HSE06@PBE predicts that NaLaSn2O6 in I-42m has a calculated smallest direct gap of 3.693 eV.
GW (G0W0@PBE) predicts that GaAlPAs in #156 (ε_biax = +1% in the (0001) plane, all other strains zero) has a calculated smallest direct gap of 1.791 eV.
LDA predicts that Pb2ZrTiO6 (PZT 50/50) in #25 (ε_biax = +1% in the (001) plane, all other strains zero) has a calculated smallest direct gap of 2.243 eV.
r²SCAN predicts that YAl2Cu3O6 in C2/m has a calculated smallest direct gap of 2.349 eV.
In the lab, unstrained Cu2ZnSnSe4 (I-4) shows a band gap of 1.0 eV (direct). HSE06 predicts that stannite CZTSe ((001) biaxial strain, ε = -1.6%) has a calculated smallest direct gap of 0.623 eV.
HSE03 gives BAl3As4 in #38 a calculated smallest direct gap of 0.989 eV.
In the lab, unstrained RbBr (NaCl structure, Fm-3m) shows a band gap of 7.2 eV. LDA predicts that RbBr (rubidium bromide) in #221 (+4.5% shear, axes [001] and [110]) has a calculated smallest direct gap of 4.266 eV.
r²SCAN predicts that ZrWO5 in #107 has a calculated smallest direct gap of 1.820 eV.
GW (G0W0@PBE) predicts that O1-nickel dioxide (ε_biax = +1.5% in the (0001) plane, all other strains zero) has a calculated smallest direct gap of 1.700 eV.
GGA-PBE gives an ultrathin sheet of W3MoS8 (uniaxial ΔL/L0 = -1% along the in-plane direction orthogonal to a shortest lattice vector) a calculated smallest direct gap of 1.931 eV.
GGA-PBEsol gives Cs2ScTlCl6 in #225 ((001) biaxial strain, ε = -0.8%) a calculated smallest direct gap of 3.218 eV.
LDA gives Mo4S3Se5 in #156 ((0001) biaxial strain, ε = +0.8%) a calculated smallest direct gap of 1.035 eV.
PBE0 gives Sr3ZrTi2O9 in #123 a calculated smallest direct gap of 4.313 eV.
PBE+D3(BJ) gives Zn2SSe in P-4m2 a calculated smallest direct gap of 1.820 eV.
As measured, unstrained AlN (adamantine, P63mc) has a band gap of 6.2 eV (300 K). GW (G0W0@LDA) predicts that AlN (aluminum nitride) ((0001) biaxial strain, ε = +1%) has a calculated smallest direct gap of 5.684 eV.
In the lab, CdSe (P63mc) shows a band gap of 1.74 eV (300 K). HSE06@PBE gives hexagonal cadmium selenide a calculated smallest direct gap of 1.458 eV.
HSE06@PBE predicts that GaBPSb in #156 ((10-10) biaxial strain, ε = -0.8%) has a calculated smallest direct gap of 1.536 eV.
HSE06@PBE predicts that bulk Janus 3R-MoSSe ((0001) biaxial strain, ε = -1%) has a calculated smallest direct gap of 2.276 eV.
GW (G0W0@PBE) predicts that AsSbSTe2 in #160 (at a pressure of 2 GPa) (remark: doubtful: the step to a band edge, which was taken from another method's bands, may not hold here) has a calculated smallest direct gap of 0.256 eV.
rev-vdW-DF2 gives Zn2STe in P-4m2 a calculated smallest direct gap of 0.715 eV.
GGA-PBEsol predicts that SrPbHfTiO6 in #25 (uniaxial strain ∥ [100]: -2.4%) has a calculated smallest direct gap of 2.822 eV.
r²SCAN gives ScAlN2 in #8 (uniaxial strain ∥ [001]: -3%) a calculated smallest direct gap of 2.479 eV.
Measurements on unstrained SiO2 (P42/mnm) find an optical gap of 8.75 eV (single crystal, 290 K, optical absorption threshold). PBE0@PBE gives β-quartz silica ((0001) biaxial strain, ε = +1%) a calculated smallest direct gap of 8.428 eV.
In the lab, unstrained Sb2Se3 (Pnma) shows a smallest direct gap of 1.22 eV. PBE+D3(BJ) gives Sb2Se3 (antimony selenide) in #62 ((100) biaxial strain, ε = -0.75%) a calculated smallest direct gap of 0.801 eV.
Measurements on GaN (F-43m) find a band gap of 3.3 eV (zincblende, 0 K, direct). GW (G0W0@LDA) gives zinc-blende gallium nitride a calculated smallest direct gap of 2.767 eV.
HSE06@PBE gives K2MgPbO4 in #216 a calculated smallest direct gap of 2.734 eV.
GW (G0W0@PBE) predicts that CdZnF4 in #65 (uniaxial strain ∥ [100]: -3%) has a calculated smallest direct gap of 6.149 eV.
When LiGaTe2 (I-42d) is measured, the band gap is 2.31 eV (chalcopyrite). GGA-PBEsol gives chalcopyrite lithium gallium telluride a calculated smallest direct gap of 1.690 eV.
HSE06@PBE predicts that HfPtS4 in #10 (uniaxial strain ∥ [001]: -0.8%) has a calculated smallest direct gap of 1.749 eV.
HSE06@PBE gives K2TaNbO6 in #99 (uniaxial strain ∥ [100]: +0.75%) a calculated smallest direct gap of 4.238 eV.
GLLB-SC gives K2AgSbBr6 in Fm-3m (at 1 GPa) a calculated smallest direct gap of 2.562 eV.
In experiments on CdTe (P63mc), the band gap is 1.47 eV (film, UV-Vis absorption). HSE06@PBE gives wurtzite cadmium telluride ((0001) biaxial strain, ε = -1%) a calculated smallest direct gap of 1.291 eV.